Computed values

We ran r2SCAN+rVV10 on the (10-10) surface of Ca3CrN3H (P63/m) (no spin) and found that its ionization potential is 4.33 eV. When RhLaSi (P4/nmm) is calculated with GGA-PBE, the net spin moment is 0.00 Bohr magnetons per atom. When Ir2LaSi2(001) (I4/mmm) (same orientation, cut at a different position) is calculated with r²SCAN, the E_vac − EF is 2.27 eV. We ran r²SCAN on CaAl12O19 (P63/mmc) and found that its theoretical Eg is 5.42 eV. We ran r²SCAN on Cr3GeC (Cmcm) and found that its formation energy is -0.04 eV atom⁻¹. We ran HSE on Mg2NaRbH6 (P4/mmm) and found that its theoretical Eg is 3.60 eV. We ran our DFT code (PBEsol) on Si: silicon with 1 C and 2 H added, structure 332b19 and found that its E − E_initial is -0.25 eV. When Ca3Be4Zn2As6 (C2/c) is calculated with r2SCAN+rVV10, the formation energy is -0.77 eV atom⁻¹. When Al2ScBC3 (P6_3/mmc) is calculated with r²SCAN, the volumetric mass density is 2.75 g/cc, the formation energy ΔEcp relative to the most competing phases is 198 meV per atom and the atomization energy per atom is 6.02 eV atom⁻¹. We ran HSE06 (33% exact exchange in cubic BN) with charge corrections on BAs:Be (N_Be = 10^18.76 cm⁻³, T_growth = 900 °C, anion share = 0.5) and found that its acceptor ionization energy EA is 0.0488 eV. We ran GGA-PBE on fluorite-type lutetium dihydride(111) (Fm-3m) and found that its E_vac − EF is 3.00 eV. When ZnThPN (R-3m) is calculated with r²SCAN, the volumetric mass density is 7.80 g/cc and the atomization energy per atom is 5.25 eV atom⁻¹. We ran r²SCAN on Co2Mg3Sm4 (P2/m) (remark: 4f moments left out; the magnetic order is undecided) and found that its net spin moment is 0.00 Bohr magnetons per atom. We ran VASP (PBE) on the NV⁻ center in 3C-SiC with C at a side site and Sn at a back site under (+0.5, +0.5, 0)% strain and found that its axial zero-field splitting is 1087 MHz, its non-axial zero-field splitting parameter E is 600 MHz and its isotropic ¹³C HFCC at C1 is 49.3 MHz. We ran r²SCAN on Tb5Al4C6H2 (R-3m) (remark: 4f moments left out) and found that its net spin moment is 0.00 Bohr magnetons per atom. When HgNaF3 (Pnma) is calculated with HSE, the theoretical Eg is 2.85 eV. When barium yttrium niobate(100) (Fm-3m) is calculated with r²SCAN, the surface energy is 1.09 J m-2. When niobium oxydiiodide (C2) is calculated with HSE06+D3, the formation energy is -1.35 eV atom⁻¹. When Ag3Cu/Ag(111), 400 °C, 10000 Pa is calculated with VASP (RPBE), the E_exch with layer 2 (minimum) is -0.12 eV, the O + H activation energy Ea is 0.79 eV and the log10 t_clean (t_clean in seconds) is -0.56. We ran our DFT code (r2SCAN) on GaAs, doped with 10^19 cm⁻³ Be, grown at 875 °C with anion share 0.45 and found that its log10 of the free hole concentration p in cm⁻³ is 19.00, its acceptor ionization energy EA is 0.0202 eV, its log₁₀ solid solubility (cm⁻³) is 20.60 and its supersaturation (μ − μ_sat) is -0.821 eV. We ran r²SCAN on Al2La2BaSi2 (Immm) and found that its formation energy is -0.56 eV atom⁻¹. When NiMg2Si(11-20) (P6_3/mmc) is calculated with PET-MAD, the MLIP molecular adsorption energy of H2 (MLIP-relaxed structures) is -0.26 eV. We ran r²SCAN on IrRhLiSi2 (P4/nmm) and found that its volumetric mass density is 7.65 g/cc, its formation energy ΔEcp relative to the most competing phases is 40 meV per atom and its Fermi-level density of states is 0.41 per eV per atom. When Th5K2Si12 (Immm) is calculated with GGA-PBE, the formation energy is -0.46 eV atom⁻¹. In the lab, Li3TaO4 (alloy, Fm-3m) shows a band gap of 4.65 eV. We ran r²SCAN on trilithium tantalate (P2/c) and found that its theoretical Eg is 5.02 eV. When Ni31Ge6Si6 (P3) is calculated with r²SCAN, the net spin moment is 0.00 Bohr magnetons per atom. When SnMgI4(0001) (P-31m) is calculated with r2SCAN+rVV10, the electron affinity (semilocal DFT) is 3.31 eV and the ionisation potential from a semi-local functional is 5.83 eV. We ran our DFT code (PBEsol) on In2O3: In2O3 with 3 O and 1 H added, in charge state −1, structure e63995 and found that its E − E_initial is -0.39 eV. When V2MgSr3O9 (P-3m1) is calculated with r²SCAN, the average volume per atom is 11.6 Å3/atom. We ran r²SCAN on TiBaRa2O5(110) (P4mm) and found that its ionization potential is 4.23 eV. We ran r²SCAN on Rh3LaB2(10-11) (P6/mmm) and found that its surface energy is 1.48 J m-2. When NbS2I2(001) (P-1) is calculated with r2SCAN+rVV10, the ionisation potential from a semi-local functional is 5.62 eV and the electron affinity (semilocal DFT) is 4.09 eV.